DFT results

- RhGa3 (space group P42/mnm): DFT (PBE) lattice constant a 6.548 Å, lattice constant c 6.675 Å [measured: a = 6.481, c = 6.527 Å (powder XRD)]
- LaTi2Al20 (space group Fd-3m): revPBE lattice constant a 14.830 Å [measured: a = 14.771 Å (298 K, diffraction)]
- orthorhombic Ag₈SiS₆: r2SCANh lattice constant a 15.090 Å, lattice constant b 7.470 Å, lattice constant c 10.581 Å [measured: a = 15.058, b = 7.436, c = 10.541 Å (298 K, powder XRD, on the paper's own axes)]
- C15 Ir₂Sc: DFT (PBEsol) lattice constant a 7.323 Å [measured: a = 7.348 Å (C15)]
- geversite (PtSb₂): HSEsol lattice constant a 6.414 Å [measured: a = 6.428 Å]
- K3SbS4 (space group Cmc21): optB88-vdW lattice constant a 10.641 Å, lattice constant b 11.213 Å, lattice constant c 7.666 Å [measured: a = 10.712, b = 11.289, c = 7.705 Å (diffraction, on the paper's own axes)]
- gamma-CsPbI3 (space group Pnma): HSEsol lattice constant a 8.945 Å, lattice constant b 12.374 Å, lattice constant c 8.426 Å [measured: a = 10.434, b = 4.79, c = 17.761 Å (293 K, diffraction, on the paper's own axes)]
- AuCu3-type Pt₃Y: SCAN lattice constant a 4.064 Å [measured: a = 4.069 Å (X-ray diffraction)]
- hexagonal Mn₅Si₃ (space group P6₃/mcm, hexagonal): BLYP lattice constant a 6.989 Å, lattice constant c 4.892 Å [measured: a = 6.912, c = 4.812 Å]
- NiNb2O6 (space group Pbcn): r2SCAN meta-GGA lattice constant a 14.043 Å, lattice constant c 5.016 Å [measured: a = 14.023, b = 5.677, c = 5.018 Å (columbite, orthorhombic, 300 K, Pbcn setting, powder XRD, on the paper's own axes)]
- type-I clathrate K₄Si₂₃: vdW-DF-cx lattice constant a 10.284 Å [measured: a = 10.275 Å (clathrate I)]
- double perovskite NbInCa₂O₆: HSE06 hybrid DFT lattice constant a 5.511 Å, lattice constant b 5.709 Å, lattice constant c 9.651 Å, cell angle β 124.94 degrees
- V₄Ba₃O₁₃ (space group C2/c, monoclinic): r2SCAN meta-GGA lattice constant a 15.966 Å, lattice constant b 8.878 Å, lattice constant c 10.243 Å, cell angle β 111.60 degrees [measured: a = 16.107, b = 8.949, c = 10.171 Å (powder XRD, on the paper's own axes)]
- B1 AgBr: r2SCAN meta-GGA lattice constant a 5.785 Å [measured: a = 5.77 Å (fcc)]
- pyrite-type MnSe₂ (space group Pa3̄, cubic): r2SCAN meta-GGA lattice constant a 6.406 Å [measured: a = 6.43 Å (cubic)]
- marcasite-type RuSb₂: HSE06 hybrid DFT lattice constant a 5.938 Å, lattice constant c 3.180 Å [measured: a = 5.951, b = 6.674, c = 3.179 Å (diffraction, on the paper's own axes)]